Calculated properties

Formula & Space group & System & Functional & Remark & Result & expt. \\
\hline
Y6WO12 & R-3 & - & r²SCAN & - & cell volume per atom 14 Å^3/atom & volume = 13.45 Å³/atom (diffraction) \\
LuBr & R$\bar{3}$m & - & r2SCAN+rVV10 & - & calculated E$_{g}$ 0.0 eV & - \\
LiPdBi & F$\bar{4}$3m & - & r2SCAN, for the best-conducting or the mean polarisation & - & lowest plasmon excitation energy (polarization-averaged or polarized along the best-conducting direction) 10.92 eV & - \\
PdTe & Fm$\bar{3}$m & - & r2SCAN, for the best-conducting or the mean polarisation & - & lowest plasmon excitation energy (polarization-averaged or polarized along the best-conducting direction) 16.22 eV & - \\
SbBO$_{4}$ & I4$_{1}$/amd & - & r2SCAN, of the electrons alone, at long wavelengths & - & optical index n 2.038; linear birefringence 0.023 & - \\
Rb$_{2}$PdPb$_{6}$ & P$\bar{6}$2m & - & r2SCAN+rVV10 & - & crystallographic density D$_{x}$ 7.83 g/cm³; atomization energy per atom 2.94 eV/atom; density of states at the Fermi energy 0.537 per eV per atom & - \\
rhombohedral CuScO$_{2}$ & - & - & r2SCAN+rVV10 & - & crystallographic density D$_{x}$ 4.63 g/cm³; E$_{hull}$ (compound itself excluded from the hull) 25 meV/atom; atomization energy per atom 6.13 eV/atom & - \\
BiCd$_{2}$O$_{2}$(AsO$_{4}$) & Cmc2$_{1}$ & - & r²SCAN & - & conduction-band effective mass 1.01 m_e & - \\
K2SeO3 & P-3 & - & HSE & - & calculated E$_{g}$ (direct) 5.97 eV & - \\
BaNbVO6 & Pc & - & DD-r2SCANH with spin-orbit coupling & - & calculated E$_{g}$ 4.6 eV & - \\
LiLu$_{2}$O$_{2}$N & P$\bar{3}$m1 & - & r²SCAN & without LO-TO splitting & highest-frequency Γ mode without LO–TO splitting 618 cm^-1 & - \\
NaScTe$_{2}$ & R$\bar{3}$m & temperature: 600, bands: hse06, carriers: electrons, doping: 19 & AMSET without the carriers' screening of phonons (r2SCAN's bands fitted to HSE06's, with spin-orbit coupling) & - & Seebeck coefficient calculated with AMSET at 600 K and an electron concentration of 10¹⁹ cm⁻³ -446 μV/K & - \\
Nb$_{2}$TcOs & Fm$\bar{3}$m & - & phonons alone in r2SCAN, at 300 K & - & mean free path of conduction electrons at 300 K with the r2SCAN meta-GGA 3.7 nm & - \\
HfBe$_{2}$ & Fd$\bar{3}$m & - & r²SCAN & - & calculated E$_{g}$ 0.0 eV & - \\
Sc$_{2}$O$_{2}$S & P6$_{3}$/mmc & - & r²SCAN & - & formation energy from the elements -3.3 eV/atom & formation enthalpy = -1828 kJ/mol (hexagonal, 298 K) \\
ordered K$_{0.5}$Na$_{0.5}$N$_{3}$ & Cmme & - & r²SCAN & - & net magnetic moment μ 0.0 μ_B/atom & - \\
K$_{2}$Mg$_{3}$AgSb$_{3}$ & P$\bar{6}$ & - & r²SCAN & - & formation energy from the elements -0.6 eV/atom & - \\
Ho$_{2}$MgZrAs$_{4}$ & P4/mmm & - & PBEsol, Reuss's bound at 300 K & - & PBEsol Reuss bulk modulus K$_{R}$ at 300 K 85.1 GPa & - \\
NiAs-type TiSb & - & - & GGA-PBEsol & - & electrical resistivity at 300 K 49 μΩ-cm & - \\
ScBe & Cmcm & - & r²SCAN & - & crystallographic density D$_{x}$ 2.68 g/cm³; atomization energy per atom 3.92 eV/atom; density of states at the Fermi energy 0.817 per eV per atom & - \\
KBaTa$_{2}$O$_{6}$ & Fm$\bar{3}$m & - & r²SCAN & - & net magnetic moment μ 0.0 μ_B/atom & - \\
Cd$_{2}$Au$_{4}$LuLa & P4/mmm & - & r²SCAN & - & net magnetic moment μ 0.0 μ_B/atom & - \\
LuMo$_{6}$Se$_{8}$ & R$\bar{3}$ & - & r²SCAN & - & integrated solar absorptance A$_{sol}$ of an optically flat surface 60 %; plasmonic FOM (−Re ε/Im ε) at 633 nm 0.00; reflectance (633 nm) 46 %; visible light transmission (VLT) at 10 nm film thickness 26 %; ΔR between polarizations at 633 nm 4 points; ω$_{p}$,mid/ω$_{p}$,max (principal values) 0.45 & - \\
Sc$_{3}$GaBr$_{3}$ & Pm$\bar{3}$m & - & r2SCAN+rVV10 & - & net magnetic moment μ 0.0 μ_B/atom & - \\
TeSeO4 & P21 & - & r²SCAN & - & ε$_{inf}$ 4.83 & - \\
NaCl-type ScAs & - & - & r²SCAN & - & crystallographic density D$_{x}$ 4.85 g/cm³; E$_{hull}$ (compound itself excluded from the hull) -410 meV/atom; density of states at the Fermi energy 0.11 per eV per atom & - \\
monoclinic K$_{2}$TeBr$_{6}$ & - & - & r2SCAN+rVV10 & - & formation energy from the elements -1.2 eV/atom & - \\
CaHgPb6 & Fm-3m & - & r²SCAN & - & crystallographic density D$_{x}$ 10.37 g/cm³; atomization energy per atom 2.60 eV/atom; density of states at the Fermi energy 0.315 per eV per atom & - \\
TcCoAlSi & F$\bar{4}$3m & - & GGA-PBEsol & - & crystallographic density D$_{x}$ 7.36 g/cm³; density of states at the Fermi energy 0.49 per eV per atom & - \\
CaNiCuSi$_{2}$ & I$\bar{4}$m2 & - & phonons alone in PBEsol, at 300 K & - & electronic mean free path ℓ at T = 300 K 8.6 nm & - \\
RbCdF$_{3}$ & R$\bar{3}$ & - & r²SCAN & - & net magnetic moment μ 0.0 μ_B/atom & - \\
PbSn$_{3}$Te$_{4}$ & Pm$\bar{3}$m & - & r²SCAN & - & formation energy from the elements -0.3 eV/atom & - \\